Calculated properties

tetragonal Ni5PbAs (P4/mmm); optB88-vdW (remark: doubtful: it includes the strain energy of another functional's geometry); ΔHf: 0.0 eV per atom
tetragonal TiGeO4 (I-4), -0.75% biaxial strain in the (001) plane; DD-RSH-CAM; theoretical minimum vertical band gap: 9.433 eV
trigonal Ti6O (P-31m), -1% uniaxial strain along [0001]; LDA; theoretical VBM–CBM gap: 0.0 eV
monoclinic LaZnGe2 (P21/m); optB88-vdW; theoretical VBM–CBM gap: 0.0 eV
monoclinic Ge6Si5C5 (Cm); r2SCAN; ΔHf: 0.5 eV per atom
tetragonal MgPt4PdSb (P4/mmm), +1.5% biaxial strain in the (001) plane, other dimensions held; r2SCAN; electronic density of states near the Fermi level (within about 0.2 eV): 0.370 states/eV per atom; average in-plane stress (σxx + σyy)/2 (tensile > 0): 5.501 GPa
rhombohedral Cd2Zn3S3Se2 (R3m), +1.6% uniaxial strain along [0001]; PBE0; theoretical minimum vertical band gap: 2.874 eV
monoclinic C8H4N2S2 (P21/c), at 2 GPa; r2SCAN+rVV10 (remark: doubtful); electron effective mass m*: 3.86 m_0
tetragonal YPd2P2 (P4/nmm); PBEsol; ΔHf: -1.0 eV per atom
tetragonal Nb5W4Co (P4/mmm); SevenNet-l3i5 (machine-learned potential); bulk modulus: 229 GPa
tetragonal ScMn2Ga5 (I4/mmm), spins ferromagnetic; r2SCAN (remark: doubtful: it includes the strain energy of another functional's geometry); ΔHf: -0.4 eV per atom
monoclinic Co4NiPt4Cu (Cm), at 4.5 GPa; HSE12s; theoretical VBM–CBM gap: 0.0 eV
Ga2S3 (Cm); LDA; theoretical minimum vertical band gap: 1.246 eV; vs experimental value: Ga2S3 (monoclinic, Cc): band gap = 3.05 eV (single crystal, 300 K, thermoreflectance)
tetragonal Li2MgPbS4 (I-4); PBEsol; theoretical VBM–CBM gap: 1.5 eV
trigonal Nb2Ta3Mo4 (P-3m1); MACE-MPA-0 (machine-learned potential); minimum optical phonon frequency ω_min at the Γ point (imaginary modes negative): 103.0 1/cm
In2BiSe (R-3m); HSE06; electronic density of states near the Fermi level (within about 0.4 eV): 0.376 states/eV per atom
monoclinic W2N3I3 (Pm); HSE06 (remark: doubtful); electronic density of states near the Fermi level (within about 0.2 eV): 0.187 states/eV per atom
C3I3N3 (R-3c), at 3 GPa; HSE06+D3; electron effective mass m*: 0.89 m_0
tetragonal Rb5AgO2Se (P4/mmm), on the lattice of Rb5AgO2Te; DD-r2SCANH; theoretical VBM–CBM gap: 3.6 eV
monoclinic ordered In0.75Al0.25Sb (C2/c); PET-MAD-S 1.6 (machine-learned potential); ΔHf: 0.0 eV per atom
SrAgTeCl (P4/nmm); HSE06; cell length a: 4.654 Å; lattice parameter c: 10.02 Å; mass density: 5.488 g/cc; ⟨dNN⟩: 2.932 Å
Pb3SnSe4 (C2/m); HSE06; theoretical VBM–CBM gap: 0.5 eV
CdSnO3 (R32); HSE06@PBE; theoretical minimum vertical band gap: 2.128 eV; vs experimental value: CdSnO3 (Pnma): band gap = 3.0 eV (powder)
InCrGaF6 (C2); HISS; θD from elastic constants: 228.2 K
rhombohedral Fe3Cu2 (R-3m); HSE06 (remark: not the ground state); net magnetic moment μ: 1.7 μB per atom
triclinic C6H11NSe5 (P1); LDA (remark: doubtful); reciprocal of the direction-averaged inverse hole effective mass: 3.375 m_0
trigonal Hf3ScP4 (P3m1); PET-OMAD-S (machine-learned potential); minimum optical phonon frequency ω_min at the Γ point (imaginary modes negative): 81.49 1/cm
tetragonal PuNTe (P4/nmm), +2% biaxial strain in the (001) plane; HSE06; theoretical VBM–CBM gap: 0.0 eV
Ga5N2As2Sb (R3m); r2SCAN+D3(BJ) (remark: doubtful: it includes the strain energy of another functional's geometry); ΔHf: -0.1 eV per atom
FeIr4In3 (P4/mmm), on the lattice of FeIr4Al3; r2SCAN; C44: 211.2 GPa; largest atomic spin magnetic moment: 3.301 μB
rhombohedral Pt6Se (R-3m); GFN1-xTB (tight binding); bulk modulus: 175 GPa
orthorhombic Nb2Ni (Fmmm), Fmmm order; r2SCAN; electronic density of states near the Fermi level (within about 0.4 eV): 0.834 states/eV per atom